First-principles data

We ran rev-vdW-DF2 on Tl<sub>2</sub>CeP<sub>2</sub>S<sub>7</sub> (No. 14) and found that its volume is 25 Å³/atom. In the lab, it shows a volume of 25.06 Å³/atom (175 K, diffraction).
When Zr<sub>2</sub>Ag (No. 139) is calculated with HSE06 hybrid DFT, the volume is 21 Å³/atom. In the lab, it shows a volume of 21.08 Å³/atom (diffraction).
When Cs<sub>5</sub>P<sub>5</sub>Se<sub>12</sub> (No. 81) is calculated with r2SCAN0, the volume is 35 Å³/atom. When it is measured, the volume is 33.46 Å³/atom (292 K, diffraction).
When UB<sub>4</sub> (No. 127) is calculated with MACE-MPA-0 (a learned potential that was trained on PBE), at its own relaxed structure and not DFT's, the volume is 10 Å³/atom. In the lab, UB4 (P4/mbm) shows a volume of 9.97 Å³/atom (diffraction).
We ran revPBE on MnP-type RhGe and found that its volume is 16 Å³/atom. In experiments on RhGe (Pnma), the volume is 15.01 Å³/atom (diffraction).
We ran MS2 on Li<sub>4</sub>GeS<sub>4</sub> (No. 62) and found that its volume is 18 Å³/atom. Experimentally, it has a volume of 18.59 Å³/atom (diffraction).
When YB<sub>6</sub> (No. 221) is calculated with LAK, the volume is 10 Å³/atom.
We ran HSE06 hybrid DFT on Na<sub>3</sub>WO<sub>4</sub>Cl (No. 129) and found that its volume is 17 Å³/atom. Experimentally, it has a volume of 16.83 Å³/atom (293 K, diffraction).
We ran revPBE+D3 on Ba2ZnWO6 (Fm-3m) and found that its volume is 14 Å³/atom. In the lab, it shows a volume of 13.37 Å³/atom (diffraction).
We ran revPBE+D3 on Zr<sub>5</sub>Sn<sub>3</sub> (No. 193) and found that its volume is 22 Å³/atom.
When Ca<sub>5</sub>(BO<sub>3</sub>)<sub>3</sub>F (No. 8) is calculated with PBE+D3, the volume is 13 Å³/atom. In experiments on Ca5(BO3)3F (Cm), the volume is 12.59 Å³/atom (diffraction).
We ran HSEsol on AuIn<sub>2</sub> (No. 225) and found that its volume is 23 Å³/atom. When it is measured, the volume is 22.91 Å³/atom (diffraction).
When TiB (Pnma) is calculated with revPBE+D3, the volume is 10 Å³/atom. In experiments on it, the volume is 10.67 Å³/atom (diffraction).
We ran RPBE on LiCa<sub>3</sub>OsO<sub>6</sub> (No. 167) and found that its volume is 13 Å³/atom. Experimentally, it has a volume of 12.17 Å³/atom (290 K, diffraction).
When K<sub>4</sub>Si<sub>23</sub> clathrate is calculated with r2SCANh, the volume is 20 Å³/atom. Experiment gives it a volume of 20.24 Å³/atom (diffraction).
We ran HSE06 hybrid DFT on NaAsSe2 (Pbca) and found that its volume is 28 Å³/atom. In experiments on it, the volume is 26.13 Å³/atom (diffraction).
We ran SCAN on Ce3Ga3Ge2O10S3 (P-62c) and found that its volume is 16 Å³/atom.
When matlockite-type BaClF (No. 129) (geometry optimized with r2SCAN) is calculated with AFQMC (remark: in a supercell of 6 atoms, carried to the infinite crystal by the RPA), the volume is 23 Å³/atom. Experimentally, it has a volume of 23.25 Å³/atom (diffraction).
When C15 TaV2 (Fd-3m) is calculated with r2SCAN, at 300 K with vibrations, the volume is 15 Å³/atom. Experiment gives it a volume of 15.29 Å³/atom (diffraction).
When BaTe<sub>4</sub>O<sub>9</sub> (No. 15) is calculated with GGA-PBE, the volume is 18 Å³/atom. Experiment gives it a volume of 16.88 Å³/atom (293 K, diffraction).
We ran BLYP on D022 VAl<sub>3</sub> and found that its volume is 15 Å³/atom.
We ran r2SCAN meta-GGA on CsCl-type TmAu (No. 221) and found that its volume is 22 Å³/atom. Experimentally, it has a volume of 21.73 Å³/atom (diffraction).
When D022 TaAl<sub>3</sub> (No. 139) is calculated with revPBE+D3, the volume is 15 Å³/atom. Experiment gives it a volume of 15.75 Å³/atom (293 K, diffraction).
When cubic perovskite KZnF<sub>3</sub> is calculated with B3LYP, the volume is 14 Å³/atom. As measured, it has a volume of 13.29 Å³/atom (diffraction).